We ran GGA-PBEsol on the point defect B_C in a sheet of carbon (doped with 12.5% boron, biaxially strained in-plane by +2%) (remark: doubtful) and found that its M_tot per cell is 0.112 μ_B and its max. atomic spin moment ms is 0.012 μ_B.

When Li substituting for Zn in Mg2ZnO3 in P2/m (1 in 8) is calculated with r²SCAN, the substitution energy is 0.3 eV.

As measured, Ge3N4 (P63/m) has a = 8.032 Å (powder diffraction). We ran GGA-PBEsol on phenacite-type germanium(IV) nitride and found that its unit cell dimension a is 8.057 Å and its cell parameter along the c axis is 3.084 Å.

We ran WC on the (110) surface of Hf2TiC2O in No. 139 (thickness t = 9.1 Å) (remark: doubtful: it includes the strain energy of another functional's geometry) and found that its surface energy is 1.6 J/m^2.